{"compound": "LiInCu4", "space_group": "F-43m", "method": "HSE06", "average volume per atom [A^3/atom]": 14.4}
{"compound": "magnesium thiogallate (MgGa2S4)", "space_group": "P-42m", "method": "SOGGA", "ε(0)": 8.6}
{"compound": "Hf2SnSSe5", "space_group": "P3m1", "system": "under uniaxial strain of +0.8% in the [11-20] direction", "method": "rev-vdW-DF2", "calculated smallest valence-to-conduction band gap at the same k-point [eV]": 1.025}
{"compound": "MnBi2O6", "space_group": "P-31m", "method": "HSE06", "remark": "not the ground state; doubtful", "average volume per atom [A^3/atom]": 13.3}
{"compound": "AuNiTe2", "space_group": "R-3m", "method": "PBEsol", "lowest Γ-point phonon frequency excluding acoustic modes (imaginary reported as negative) [cm⁻¹]": 73.03, "ab-plane electron-phonon resistivity at room temperature [μΩ·cm]": 19.47, "phonon-limited electrical resistivity ρc at room temperature [μΩ·cm]": 24.32, "λe-ph": 0.831, "electronic mean free path ℓ at room temperature [nm]": 4.372}
{"compound": "Cs2ZnTiTe4", "space_group": "I-42m", "method": "PBEsol", "bulk modulus K [GPa]": 19}
{"compound": "TlGeSbI6", "space_group": "P312", "method": "revTPSS", "average volume per atom [A^3/atom]": 42.9}
{"compound": "LaYCu2O6", "space_group": "R32", "method": "PBEsol+DMFT", "largest paramagnetic-state d-shell local moment at long times [μB]": 0.106, "largest instantaneous d-shell moment m_inst [μB]": 0.944, "quasiparticle mass renormalisation": 1.317}
{"compound": "ZrTiN2O", "space_group": "C2/m", "method": "PBEsol", "ΔHf [eV per atom]": -2.12}
{"compound": "Ti3TaNb2W3Al3", "space_group": "Cmm2", "method": "TM", "remark": "doubtful: it includes the strain energy of another functional's geometry", "ΔE_mix vs. P4mm TiNbWAl and P4mm TiTaWAl [meV/atom]": 0.257}
{"compound": "Co3Ge", "space_group": "Pm-3m", "method": "WC", "magnetic moment [Bohr magnetons per atom]": 0.77}
{"compound": "Au5Sn2", "space_group": "P4/mmm", "method": "PBEsol", "bulk modulus K [GPa]": 112}
{"compound": "Li2LuYSe4", "space_group": "P2/m", "method": "PBEsol", "hole eff. mass (directional harmonic avg.) [m0]": 0.571, "polycrystalline shear modulus in the Voigt-Reuss-Hill approximation [GPa]": 29.53, "VRH Young's modulus [GPa]": 73.07, "Poisson's ratio from the Hill-averaged bulk and shear moduli": 0.237, "longitudinal acoustic velocity (polycrystalline average) [km/s]": 3.892}
{"compound": "CuAgAl2S2Se2", "space_group": "P1", "method": "MACE-MPA-0 (machine-learned potential)", "ΔHf [eV per atom]": -0.69}
{"compound": "Mg4NbPN6", "space_group": "Cm", "method": "PBEsol", "ε(0)": 10.1}
{"compound": "ordered Hf0.25Zr0.75Al", "space_group": "Cm", "method": "PBEsol", "ΔHf [eV per atom]": -0.46}
{"compound": "CoGaSn", "space_group": "F-43m", "method": "LDA", "ΔHf [eV per atom]": -0.18}
{"compound": "Pd7Cu", "space_group": "Fm-3m", "method": "vdW-DF3-opt1", "Poisson's ratio from the Hill-averaged bulk and shear moduli": 0.371, "longitudinal acoustic velocity (polycrystalline average) [km/s]": 4.797, "vt (polycrystal) [km/s]": 2.170, "Debye characteristic temperature from elastic data [K]": 299.3}
{"compound": "LiRh2Ge", "space_group": "Immm", "method": "TM", "average volume per atom [A^3/atom]": 12.5}
{"compound": "half-Heusler YNiSb", "system": "-2.4% (001) biaxial strain", "method": "LDA", "average volume per atom [A^3/atom]": 19.2, "expt.": "unstrained YNiSb (F-43m): volume 20.96 Å³/atom (diffraction)"}
{"compound": "K3Ag2AuCl6", "space_group": "C2/m", "method": "r²SCAN", "electron band mass [m0]": 0.66}
{"compound": "Pd2PtAg", "space_group": "P4/mmm", "method": "N12", "bulk modulus K [GPa]": 173}
{"compound": "KHI2", "space_group": "C2/c", "method": "rVV10", "bulk modulus K [GPa]": 11}
{"compound": "ordered InP0.25As0.25Sb0.5", "space_group": "Pmm2", "method": "HSEsol", "calculated smallest valence-to-conduction band gap at the same k-point [eV]": 0.248}